compound & symmetry & case & method & remark & result & experiment \\
\hline
Ni$_{2}$GeSi & Pmc2$_{1}$ & - & rSCAN & doubtful: the k-mesh, or the interpolation on it, may be too coarse & N(E) within ~0.2 eV of E$_{F}$ 0.280 states/eV per atom & - \\
ZrPtSe$_{2}$Te$_{2}$ & P-3m1 & - & rev-vdW-DF2 & - & N(E) within ~0.2 eV of E$_{F}$ 0.342 states/eV per atom & - \\
Rh$_{5}$Sn$_{3}$ & Cmmm & - & HLE17 & - & N(E) within ~0.2 eV of E$_{F}$ 0.667 states/eV per atom & - \\
Cd$_{4}$HgSeTe$_{4}$ & I4mm & - & r²SCAN+rVV10 & - & N(E) within ~0.2 eV of E$_{F}$ 0.361 states/eV per atom & - \\
Mo$_{3}$Rh$_{2}$Cu$_{3}$ & R32 & - & vdW-DF2 & - & N(E) within ~0.2 eV of E$_{F}$ 0.768 states/eV per atom & - \\
Mg$_{3}$MnN$_{2}$O & P4/mmm & - & DFT (r2SCAN) & - & N(E) within ~0.2 eV of E$_{F}$ 0.215 states/eV per atom; near-E$_{F}$ spin polarization 40.04 %; Voigt–Reuss–Hill shear modulus 95.39 GPa; Hill-averaged Young's modulus 230.3 GPa; elastic tensor component C$_{11}$ 251.4 GPa; elastic tensor component C$_{12}$ 46.69 GPa & - \\
Fe$_{3}$C & R-3c & spins up-up-down & AM05 & - & N(E) within ~0.2 eV of E$_{F}$ 1.250 states/eV per atom; near-E$_{F}$ spin polarization 9.59 %; maximum spin magnetic moment on a single atom 1.343 μB; ΔE vs. the FM-start solution 83.63 meV per Fe atom & - \\
Co$_{2}$Al$_{3}$ & I4/mmm & at 3 GPa & DFT (LDA) & - & N(E) within ~0.2 eV of E$_{F}$ 0.647 states/eV per atom; near-E$_{F}$ spin polarization -12.05 %; maximum spin magnetic moment on a single atom 0.253 μB & - \\
Cd$_{3}$PtGa$_{3}$Ge$_{2}$ & P-62m & - & WC & doubtful & N(E) within ~0.2 eV of E$_{F}$ 0.437 states/eV per atom & - \\
beta-WB & Cmcm & +1.6% uniaxial strain along [010], other dimensions held & HISS+SOC & - & N(E) within ~0.2 eV of E$_{F}$ 0.330 states/eV per atom; average electron speed at the Fermi level 7.555 10⁵ m/s; E$_{strain}$ 4.660 meV/atom; uniaxial stress (tension positive) 9.058 GPa & - \\
Ru$_{2}$CoPt$_{4}$Cu & P4/mmm & - & DFT (PBEsol) & - & N(E) within ~0.2 eV of E$_{F}$ 1.155 states/eV per atom; near-E$_{F}$ spin polarization -5.84 %; maximum spin magnetic moment on a single atom 1.862 μB & - \\
SrAuP & P-6m2 & - & DFT (r2SCAN) & - & N(E) within ~0.2 eV of E$_{F}$ 0.138 states/eV per atom & - \\
TaPt2S2Se4 & P3m1 & +2% uniaxial strain along [11-20] & DFT (LDA) & - & N(E) within ~0.2 eV of E$_{F}$ 0.284 states/eV per atom & - \\
InBi & P4/nmm & +3% biaxial strain in the (100) plane & WC & - & N(E) within ~0.2 eV of E$_{F}$ 0.281 states/eV per atom & - \\
awaruite (Ni$_{3}$Fe) & - & +3% biaxial strain in the (111) plane & PBEsol+SOC & - & N(E) within ~0.2 eV of E$_{F}$ 0.777 states/eV per atom; maximum spin magnetic moment on a single atom 2.910 μB; largest magnitude of the atomic orbital moment μ$_{L}$ 0.059 μB & unstrained Ni3Fe (Pm-3m): ordered moment = 2.97 μB (for Fe, neutron diffraction) \\
RuNi$_{3}$Al$_{4}$ & P4/mmm & - & mBEEF & - & N(E) within ~0.2 eV of E$_{F}$ 0.332 states/eV per atom & - \\